DFT results

[r2SCAN] W2MnB2 in Immm: atomic volume = 10.5 Å3/atom [experimental value: W2MnB2 (P4/mbm): volume 10.58 Å³/atom (diffraction)]
[r2SCAN+D4] ordered Ga0.5Al0.5Te in P-6m2: atomic volume = 31.1 Å3/atom
[r2SCAN] ScCoGa in Pnma: atomic volume = 15.4 Å3/atom
[r2SCAN+U] Ba2CrOsO6 in P-6m2: atomic volume = 13.5 Å3/atom